Computed values

ZrF4 (space group Ccce) by rVV10 => average volume per atom 12.4 Å³ per atom [observed: ZrF4 (P42/m): volume = 12.04 Å³/atom (293 K, diffraction)]
Ti3TaIn2 (space group P4/mmm) by r2SCAN+SOC => electronic density of states near the Fermi level (within about 0.4 eV) 0.799 states/eV per atom
MgY2Ag (space group Fm-3m), neutral Ag vacancy, 32-atom cell by r2SCAN => electronic density of states near the Fermi level (within about 0.4 eV) 0.961 states/eV per atom
WCrFeAl (space group F-43m, no. 216), (110) surface, thickness t = 8.3 Å by r2SCAN (remark: doubtful) => calculated electronic band gap 0.00 eV
Ir2PtNiAl4 (space group P4mm, no. 99), Ru substituting for Ir (8-fold site), site fraction 1/8 by r2SCAN+rVV10 => substitutional energy 0.11 eV
Pt6TeSe5 (space group R32) by mBEEF => average volume per atom 18.9 Å³ per atom
Ti4GeSi (space group P4/mcc), (101) surface, 9.6 Å film by N12 => electronic density of states near the Fermi level (within about 0.2 eV) 0.924 states/eV per atom
ScHfPd6 (space group P63/mmc, no. 194) by HSE06 => electronic density of states near the Fermi level (within about 0.4 eV) 0.221 states/eV per atom
SrAsH (space group P21/m, no. 11), (110) surface, thickness t = 9.5 Å by BEEF-vdW => ionization potential 3.86 eV
CdZn2S3 (space group Cmc21, no. 36) by PBEsol+D3 (remark: doubtful: it includes the strain energy of another functional's geometry) => E_form -0.82 eV per atom
AgCu (space group R-3m, no. 166), Cd substituting for Cu, site fraction 1/16 by r2SCAN => substitutional energy -0.40 eV
La3NTe3 (space group C2/m), C substituting for N, 1 in 4 by r2SCAN => unit-cell parameter a 8.816 Å, lattice constant b 13.14 Å, length of lattice vector c 7.958 Å, mean dopant–neighbour distance over the 4 closest atoms 2.383 Å, atomic volume change ΔΩ/Ω_0 0.285 %